First-principles data

When Pd$_2$Au intermetallic (Cmcm) (at p = 8 GPa) is calculated with PBEsol, the volume is 15 Å³ per atom. When Pd$_3$AuCu$_4$ intermetallic (Pmm2) ([001] axis strained uniaxially by -3%) is calculated with PBEsol, the volume is 13 Å³ per atom. Experiment gives Au (Fm-3m) a volume of 16.88 Å³/atom (293 K, diffraction). We ran PBEsol on bcc Au and found that its volume is 17 Å³ per atom. We ran PBEsol on Sn$_2$GePb$_7$ (Imm2) and found that its volume is 38 Å³ per atom. In the lab, PbTiO3 (P4mm) shows a volume of 12.68 Å³/atom (298 K, diffraction). We ran LDA on cubic PbTiO$_3$ and found that its volume is 12 Å³ per atom. When ZnSbAsO (P4/nmm) (at p = 3 GPa) is calculated with LDA, the volume is 16 Å³ per atom. In the lab, AgInTe2 (I-42d) shows a volume of 33.02 Å³/atom (diffraction). When AgInTe2 (R3m) is calculated with PBE, the volume is 35 Å³ per atom. We ran r²SCAN+D3(BJ) on LuOBiS2 (P4/nmm) and found that its volume is 21 Å³ per atom. In the lab, MoP (P-6m2) shows a volume of 14.35 Å³/atom (diffraction). When hexagonal MoP is calculated with LDA, the volume is 14 Å³ per atom. We ran PBEsol on the titanium platinum silicide TiPt$_3$Si$_4$ (Pm) (ε$_{biax}$ = -0.75% in the (001) plane) and found that its volume is 15 Å³ per atom. When the barium europium silicide BaEuSi$_4$ (P$\bar{3}$m1) is calculated with PBE+D4+U, the volume is 23 Å³ per atom. We ran rev-vdW-DF2 on Mo2 Nb1 Re1 S8 (P3m1, no. 156) (under biaxial strain of +3% in the (0001) plane) and found that its volume is 19 Å³ per atom. We ran PET-OMat-S (machine-learned potential) on monoclinic Sr₂PdZnSi₆ (Cm, no. 8) (P = 15 GPa) and found that its volume is 17 Å³ per atom. We ran PBEsol on the tin zinc oxide Sn$_2$ZnO$_3$ (C2/m) (ε$_{biax}$ = +2% in the (001) plane) and found that its volume is 17 Å³ per atom. When the barium tungsten oxide Ba$_3$WO$_6$ (R$\bar{3}$) is calculated with PET-MAD-S 1.6+D3(BJ) (machine-learned potential), the volume is 18 Å³ per atom. We ran PET-MAD-S 1.6 (machine-learned potential) on the mercury cadmium telluride Hg$_2$CdTe$_3$ (C2) (ε$_{biax}$ = +1.2% in the (001) plane) and found that its volume is 34 Å³ per atom.